NiS(001) surface in Fm-3m, 14.0 Å thick | GGA-PBEsol | surface energy 0.34 J/m²
AlAs, neutral vacant As site (Va_As), calculated in a cell of 32 atoms | r²SCAN0 (remark: doubtful) | net spin moment of the cell 0.500 μB | largest spin moment on one atom 0.029 μB
SrTaNO2(010) surface in Pmc21, 23.0 Å thick | GGA-PBEsol | electron affinity 4.16 eV
ScMn2 Laves phase | PET-OMat-S (machine-learned potential) | energy of formation -0.18 eV per atom
HfZrAs2Br2 in P2/m, two-dimensional (2D) nanosheet, layer number N = 1 | PBE+D3(BJ) | mean distance to the nearest neighbour 2.678 Å | height between the outermost atoms 3.578 Å | lattice constant a 3.532 Å | lattice constant b 6.513 Å
L12 PtNi3 in Pm-3m, (111) surface, 6.2 Å film | GGA-PBE | density of states within about 0.2 eV of the Fermi level 1.770 states/eV per atom | spin polarisation near the Fermi level -72.43 % | largest spin moment on one atom 0.808 μB
chalcopyrite CuInSe2(110) surface, 4.1 Å thick | HSEsol | calculated smallest direct gap 2.230 eV [experimental value: bulk CuInSe2 (chalcopyrite, I-42d): band gap 1.04 eV (single crystal, 300 K, spectroscopic ellipsometry)]
Ga3AsN2 in Cmc21, neutral vacant Ga site (Va_Ga) (3-fold site), calculated in a cell of 36 atoms | HSE06@PBE | calculated widest gap near the Fermi level 0.760 eV | calculated gap between filled and empty levels 0.542 eV | net spin moment of the cell 0.999 μB | largest spin moment on one atom 0.143 μB
PdPtGe2 in Pmn21 | GGA-PBEsol | mean distance from Pd to its 10 nearest neighbours 2.729 Å
WPt2 in Immm | GGA-PBE | density of states within about 0.4 eV of the Fermi level 0.518 states/eV per atom
Pb2RuTaO6 in P4/mmm | AM05 | density of states within about 0.4 eV of the Fermi level 0.309 states/eV per atom | spin polarisation near the Fermi level -23.76 % | largest spin moment on one atom 0.673 μB
Hf6CN5 in C2/m, (100) surface, 20.3 Å film | AM05 (remark: doubtful: it includes the strain energy of another functional's geometry) | surface energy 1.57 J/m²
Na2HgO2(100) surface in I4/mmm, 6.9 Å thick | MACE-MPA-0 (machine-learned potential) | surface energy 0.47 J/m²
Sb2S3 in R-3m, biaxially strained by +1.5% in the (0001) plane | PBE+D3(BJ) | lattice constant a 3.938 Å | lattice constant c 26.77 Å
Cd2Zn3S5 in Cm, neutral S vacancy (site 2 of 5), 30-atom cell, from the pure elements | GGA-PBEsol | defect formation energy 3.22 eV
wittichenite (Cu3BiS3), Cl at the S position (Cl_S) (site 2 of 3), 1 out of 12 | GGA-PBE | substitution energy 0.29 eV
Sr3BPO3 in P63/mmc, S at the P position (S_P), S doping level: 12.5% | RPBE | calculated widest gap near the Fermi level 2.110 eV | calculated gap between filled and empty levels 0.000 eV
HfZrSnS6 in P3m1, Bi at the Zr position (Bi_Zr), 1 out of 4 | PBE+D3(BJ) | substitution energy 4.96 eV
InGaSe2 in Cm, two-dimensional (2D) nanosheet, 3L | PBE+D3(BJ) | mean distance to the nearest neighbour 2.531 Å | height between the outermost atoms 21.61 Å | mean spacing of the layers 8.153 Å
PbSnO2 in P4mm, sheet, 4 layers | DFT-LDA (remark: doubtful) | work function 2.64 eV
wurtzite CdSe in P63mc, neutral Se interstitial (Se_i), calculated in a cell of 36 atoms | GGA-PBEsol | largest shift of a host atom 1.326 Å
Nb3VN4 in P-6m2, (11-20) surface, 4.4 Å film | GGA-PBEsol | work function 4.01 eV
Al5GaN6 in P31m | GGA-PBEsol | hole mass (harmonic mean over directions) 0.630 m_e | shear modulus (Hill average) 116.8 GPa | Young's modulus (Hill average) 293.4 GPa | elastic constant C11 372.8 GPa | elastic constant C12 135.4 GPa
TiSnGe4Si2O16 in Pmm2 | r²SCAN | hole mass (harmonic mean over directions) 1.395 m_e | energy of mixing from SnGe2SiO8 and TiGe2SiO8 in the Pmmn structure 2.753 meV/atom